Computed values

* SnCd2MgO4 [R3m]: HSE06 hybrid DFT (remark: doubtful: it includes the strain energy of another functional's geometry) formation energy from the elements -1.3 eV/atom
* AlGa5Sb6 [P3m1]: SG4 (remark: doubtful: it includes the strain energy of another functional's geometry) formation energy from the elements -0.1 eV/atom
* BaO3 [Aea2], 7.5 GPa: HLE16 theoretical minimum vertical band gap 3.558 eV
* Ga5N2As3 [R3m], 3 GPa: DFT (PBEsol) (remark: without LO-TO splitting) highest optical phonon frequency at Γ 615 cm^-1
* HgHI [P1]: PET-OMAD-S+D3(BJ) (machine-learned potential) lowest Γ-point phonon frequency excluding acoustic modes (imaginary reported as negative) 11.47 cm^-1
* Ru2Mo3W3 [P-4m2]: PET-OMat-S (machine-learned potential) (remark: without LO-TO splitting) highest optical phonon frequency at Γ 246 cm^-1
* monoclinic HfO2 [P21/c], +3% [001] uniaxial strain, lateral dimensions fixed: OFR2 theoretical minimum vertical band gap 4.202 eV; vs observed: unstrained HfO2 (monoclinic, P21/c): smallest direct gap 5.61 eV (powder, 300 K, diffuse reflectance)
* CdZn3SSe3 [P3m1]: Stillinger-Weber (force field) lowest Γ-point phonon frequency excluding acoustic modes (imaginary reported as negative) 54.56 cm^-1
* antifluorite Mg2C, (001) in-plane biaxial strain of +3%: HSE06 hybrid DFT (remark: without LO-TO splitting) highest optical phonon frequency at Γ 385 cm^-1
* BiTaLi2O6 [R3], (0001) in-plane biaxial strain of +1.5%: MACE-MPA-0 (machine-learned potential) V/N 12 Å^3/atom
* Ti4C2GeZn [P-6m2]: BEEF-vdW formation energy from the elements -0.7 eV/atom
* InAlY2Br8 [P-1]: r2SCAN+rVV10 D_calc 3.895 g/cm^3, average nearest-neighbor distance ⟨d_NN⟩ 2.833 Å, lattice constant a 7.450 Å, b lattice parameter 7.644 Å, unit-cell parameter c 8.354 Å, average nearest-neighbor distance at the 3-coordinate Br site 3.010 Å